Simulation summary

Q: What does HSE06 hybrid DFT give for In substituting for Pd (site 2 of 3) in La2Pd4Al3Si (space group P-4m2) (1 in 16)?
A: The DOS within ~0.4 eV of E$_F$ is 0.486 states/eV per atom.

Task: estimate the PET-OMat-S (machine-learned potential) result for Hf4FePt (space group P4/mcc) (remark: without LO-TO splitting).
Answer: highest optical phonon frequency at Γ 278 cm⁻¹

Task: estimate the r2SCAN meta-GGA result for Se incorporated on the S sublattice (site 1 of 3) in La$_3$CrAlS$_7$ (space group P6$_3$) (1 in 14) (remark: doubtful: the k-points may have missed a band edge, or a crossing of bands).
Answer: computed HOMO-LUMO gap 0.057 eV

Task: estimate the DFT (PBEsol) result for FePt$_2$Ni$_2$ (space group R3m).
Answer: elastic tensor component C$_{13}$ 146.6 GPa, elastic tensor component C$_{33}$ 401.9 GPa, elastic tensor component C$_{44}$ 81.68 GPa, largest single-site spin moment (m$_{max}$) 2.806 Bohr magnetons, Poisson's ratio from the Hill-averaged bulk and shear moduli 0.311 and speed of sound (longitudinal, polycrystalline) 5.093 km s⁻¹

Q: What does WC give for a (010)-oriented surface of GaAlBAs$_3$ (space group Cm) (9.4 Å film) (remark: doubtful: it includes the strain energy of another functional's geometry)?
A: The γ$_{surf}$ is 0.75 J/m2.

Task: estimate the r2SCAN meta-GGA result for Zr$_4$Ru$_7$Ge$_6$ (space group Im-3m).
Answer: DOS within ~0.4 eV of E$_F$ 0.503 states/eV per atom

Q: What does PBEsol+SOC give for the (110) surface of ScCrO4 (space group I41/amd) (4.8 Å film)?
A: The magnetic moment is 0.17 Bohr magnetons per atom.

Task: estimate the MEAM (force field) result for MnFe$_3$Co (space group Cm).
Answer: volume 11.6 Å3/atom

Task: estimate the r2SCAN meta-GGA result for Sn substituting for In in Yb3InC (space group Pm-3m) (1 in 8).
Answer: relative change in mean atomic volume -0.436 %

Q: What does HSE06 hybrid DFT give for the neutral B interstitial in Hf$_2$Ta$_3$VC$_6$ (space group C2/m) (36-atom cell)?
A: The DOS within ~0.4 eV of E$_F$ is 0.223 states/eV per atom.

Q: What does PBEsol+D3(BJ) give for Sb incorporated on the Si sublattice in tetragonal silicon disulfide (1 in 8) (remark: doubtful: the moment doesn't fit the electron count, so bands are partly filled on this k-mesh)?
A: The total spin magnetic moment of the cell is 0.780 Bohr magnetons and the largest single-site spin moment (m$_{max}$) is 0.088 Bohr magnetons.

Q: What does HSE12 give for a neutral S antisite on the W site in a sheet of WMoS$_3$Se (36-atom cell) (remark: doubtful)?
A: The IP is 5.92 eV.

Q: What does r2SCAN+rVV10 give for a neutral Fe vacancy in iron tetrachloride (space group Cmmm) (40-atom cell, Fe-rich) (remark: doubtful: it includes the strain energy of another functional's geometry)?
A: The formation energy is 4.01 eV.

Q: What does PBEsol+DMFT give for Ir incorporated on the Co sublattice in Heusler MnCo$_2$Si (1 in 16)?
A: The maximum PM-phase persistent d-shell moment is 3.336 Bohr magnetons and the highest instantaneous on-site magnetic moment of the d electrons is 3.530 Bohr magnetons.

Task: estimate the PET-OMat-S (machine-learned potential) result for Sc$_4$RhCu$_2$Ga (space group R-3m) (remark: without LO-TO splitting).
Answer: highest optical phonon frequency at Γ 239 cm⁻¹

Q: What does r2SCAN+rVV10 give for Cr substituting for Pt in NbSnPtS6 (space group P3m1) (1 in 4)?
A: The DOS within ~0.4 eV of E$_F$ is 0.378 states/eV per atom, the DOS spin polarization near E$_F$ is 17.51 %, the total spin magnetic moment of the cell is 3.93 Bohr magnetons and the largest single-site spin moment (m$_{max}$) is 2.750 Bohr magnetons.

Task: estimate the PBEsol+DMFT result for A15 Nb3Ge (space group Pm-3n).
Answer: computed electronic band gap 0.00 eV
In the lab, it shows a band gap of 0 eV (a metal, no gap).

Task: estimate the HSE06 hybrid DFT result for a (010)-oriented surface of Pb$_2$Sn$_2$SeTe$_3$ (space group C2/m) (11.1 Å film).
Answer: IP 4.52 eV

Task: estimate the SevenNet-0 (machine-learned potential) result for TiTaNbMo6 (space group Fmm2).
Answer: bulk elastic modulus 207 GPa

Q: What does r2SCAN+SOC give for Cd substituting for Ag (next to 8 Ag and 4 Au) in AuAg2 (space group Fddd) (1 in 16) (remark: doubtful: it includes the strain energy of another functional's geometry)?
A: The energy of substitution is -0.32 eV.

Task: estimate the r2SCAN meta-GGA result for a (11-20)-oriented surface of SrAg$_2$SeTe (space group P3m1) (9.0 Å film).
Answer: γ$_{surf}$ 0.42 J/m2

Q: What does DFT (PBEsol) give for Cr incorporated on the Zn sublattice in sphalerite (zinc(II) sulfide) (1 in 16)?
A: The total spin magnetic moment of the cell is 4 Bohr magnetons and the largest single-site spin moment (m$_{max}$) is 3.263 Bohr magnetons.

Q: What does AM05 give for the (001) surface of Au2Cu (space group I4/mmm) (11.0 Å film)?
A: The DOS within ~0.2 eV of E$_F$ is 0.257 states/eV per atom.

Q: What does HISS give for a (010)-oriented surface of PbSnS$_2$ (space group C2/m) (4.1 Å film)?
A: The IP is 5.47 eV.